DFT results

Task: estimate the EAM (force field) result for hexagonal Co3Pd (P-6m2, no. 187).
Answer: shear modulus (VRH average) 56.90 GPa, Young's modulus (Voigt–Reuss–Hill average) 154.2 GPa, stiffness matrix element C11 258.7 GPa, stiffness matrix element C12 157.5 GPa, stiffness matrix element C13 121.3 GPa and stiffness matrix element C33 282.0 GPa

Q: What does GGA-PBE give for 2H-Ge?
A: The shear modulus (VRH average) is 41.11 GPa, the Young's modulus (Voigt–Reuss–Hill average) is 96.13 GPa, the stiffness matrix element C11 is 104.5 GPa, the stiffness matrix element C12 is 15.79 GPa, the stiffness matrix element C13 is 16.40 GPa and the stiffness matrix element C33 is 132.3 GPa.
When Ge (Fd-3m) is measured, the shear modulus is 54.8 GPa and the Young's modulus is 133 GPa (single crystal, 298 K, whisker, along its axis).

Task: estimate the PET-OMat-S (machine-learned potential) result for monoclinic AgAlAsCo (Pm, no. 6).
Answer: shear modulus (VRH average) 31.48 GPa and Young's modulus (Voigt–Reuss–Hill average) 85.40 GPa

Task: estimate the GGA-PBEsol result for trigonal O2Ti (P3_221, no. 154).
Answer: shear modulus (VRH average) 13.03 GPa, Young's modulus (Voigt–Reuss–Hill average) 34.86 GPa, ΔE relative to C2/c -0.81 meV per atom, Poisson's ratio νH in the Hill approximation 0.337 and isotropic aggregate VP 4.855 km/s
Experiment gives O2Ti (phase not stated) a Young's modulus of 280 GPa (typical, dense ceramic) and a Poisson's ratio of 0.268 (single crystal). Experiment gives O2Ti (rutile, P42/mnm) a shear modulus of 111.5 GPa (polycrystal, 298 K) and a longitudinal speed of sound of 9.2 km/s (polycrystal).

Task: estimate the LDA result for cubic BPbSc3 (Pm-3m, no. 221).
Answer: shear modulus (VRH average) 74.65 GPa, Young's modulus (Voigt–Reuss–Hill average) 175.1 GPa, stiffness matrix element C11 210.6 GPa, stiffness matrix element C12 28.51 GPa, stiffness matrix element C44 65.36 GPa and Poisson's ratio νH in the Hill approximation 0.173

Q: What does SevenNet-l3i5 (machine-learned potential) give for monoclinic Cu2Ir2MoW3 (Pm, no. 6)?
A: The shear modulus (VRH average) is 64.82 GPa, the Young's modulus (Voigt–Reuss–Hill average) is 180.0 GPa, the Poisson's ratio νH in the Hill approximation is 0.388, the isotropic aggregate VP is 4.659 km/s, the transverse wave speed cT in a polycrystalline solid is 1.990 km/s and the Debye temperature ΘD from the average sound velocity is 273.4 K.

Task: estimate the GGA-PBE result for tetragonal BrHf2PSi2 (P4mm, no. 99) (at the lattice parameters of Hf2Si2PCl).
Answer: shear modulus (VRH average) 84.93 GPa, Young's modulus (Voigt–Reuss–Hill average) 210.6 GPa, stiffness matrix element C11 230.2 GPa, stiffness matrix element C12 85.18 GPa, stiffness matrix element C13 92.21 GPa and stiffness matrix element C33 215.1 GPa

Task: estimate the SevenNet-0 (machine-learned potential) result for trigonal C2HfSi (P3m1, no. 156).
Answer: shear modulus (VRH average) 61.03 GPa, Young's modulus (Voigt–Reuss–Hill average) 165.8 GPa, stiffness matrix element C11 307.4 GPa, stiffness matrix element C12 139.0 GPa, stiffness matrix element C13 136.2 GPa and stiffness matrix element C33 312.5 GPa

Task: estimate the AM05 result for tetragonal Hg2SSe (P-4m2, no. 115).
Answer: shear modulus (VRH average) 15.90 GPa, Young's modulus (Voigt–Reuss–Hill average) 43.29 GPa, stiffness matrix element C11 80.00 GPa, stiffness matrix element C12 30.03 GPa, stiffness matrix element C13 46.19 GPa and stiffness matrix element C33 63.67 GPa

Q: What does PET-OMat-S (machine-learned potential) give for trigonal As2EuKPt2 (P-3m1, no. 164)?
A: The shear modulus (VRH average) is 17.13 GPa, the Young's modulus (Voigt–Reuss–Hill average) is 46.16 GPa, the stiffness matrix element C11 is 111.0 GPa, the stiffness matrix element C12 is 83.41 GPa, the stiffness matrix element C13 is 19.63 GPa and the stiffness matrix element C33 is 53.28 GPa.

Q: What does MACE-MPA-0 (machine-learned potential) give for rock-salt SnTe (Fm-3m)?
A: The shear modulus (VRH average) is 20.75 GPa, the Young's modulus (Voigt–Reuss–Hill average) is 52.61 GPa, the stiffness matrix element C11 is 97.22 GPa, the stiffness matrix element C12 is 8.01 GPa, the stiffness matrix element C44 is 11.72 GPa and the Poisson's ratio νH in the Hill approximation is 0.268.
In the lab, it shows a shear modulus of 20.8 GPa (isotropic average of measured elastic constants), a Young's modulus of 51.2 GPa (ultrasonic pulse echo), a C11 of 112.5 GPa (298 K), a C12 of 7.5 GPa (298 K), a C44 of 9.69 GPa (298 K) and a Poisson's ratio of 0.267 (isotropic average of measured elastic constants).

Task: estimate the GGA-PBE result for rhombohedral Br3Cl3CsKPt (R3m, no. 160) (at the lattice parameters of CsRbPtCl3Br3).
Answer: shear modulus (VRH average) 4.05 GPa, Young's modulus (Voigt–Reuss–Hill average) 10.25 GPa, stiffness matrix element C11 12.58 GPa, stiffness matrix element C12 4.59 GPa and stiffness matrix element C13 3.83 GPa